DFT results

Q: What does DFT (PBEsol) give for hexagonal AgCuAl2 in P-6m2 (under biaxial strain of -1% in the (0001) plane)?
A: The strain normal to the (0001) plane is 0.586 %.

Q: What does DFT (PBEsol) give for full-Heusler VFe2Si (lattice fixed to that of MnFe2Si) (remark: doubtful)?
A: The shear modulus (Hill average) is 77.96 GPa, the Young's modulus (Hill average) is 215.0 GPa, the elastic constant C11 is 337.0 GPa and the Poisson's ratio (Hill average) is 0.379.

Task: estimate the EAM (force field) result for Fe3Pt2Ni5 in C2/m (+4.5% biaxial strain in the (001) plane, other dimensions held).
Answer: energy relative to the unstrained cell 49.19 meV/atom and mean in-plane stress, positive in tension 13.37 GPa

Q: What does DFT (PBEsol) give for MoP in P63/mmc (+1.5% uniaxial strain along [1-100])?
A: The mean transverse strain is -0.368 %.

Task: estimate the DFT (PBEsol) result for tetragonal Sr3CuFe2O6 in P4/mmm (under biaxial strain of +1.6% in the (001) plane).
Answer: volume 13.1 Å³ per atom

Q: What does DFT (PBEsol) give for a sheet of CrSiTe3?
A: The electron effective mass is 0.67 electron masses.

Q: What does DFT (PBE) give for tetragonal BaSrRu2O6 in P4/mmm?
A: The magnetic moment is 0.38 μB per atom.

Task: estimate the DFT (PBE) result for cubic RbTl2Bi in Fm-3m (under biaxial strain of +0.8% in the (001) plane).
Answer: calculated band gap 0.00 eV

Q: What does AM05 give for hexagonal Ga3N2P in P6_3mc (pressure: 6 GPa)?
A: The density of states within about 0.4 eV of the Fermi level is 0.063 states/eV per atom.

Task: estimate the DFT (PBE) result for tetragonal MgTa2O6 (magnesium ditantalate) in P4_2/mnm.
Answer: calculated band gap 3.00 eV
As measured, it has an optical gap of 4.28 eV (at an unstated temperature, from the absorption edge in transmission, on a single crystal).

Q: What does DFT (PBE) give for HfTi2Ta2N5 in R3m?
A: The volume is 10.5 Å³ per atom.

Q: What does PET-OMat-S (machine-learned potential) give for monoclinic ordered Sn1.25Si0.75C in Pm?
A: The volume is 18.8 Å³ per atom.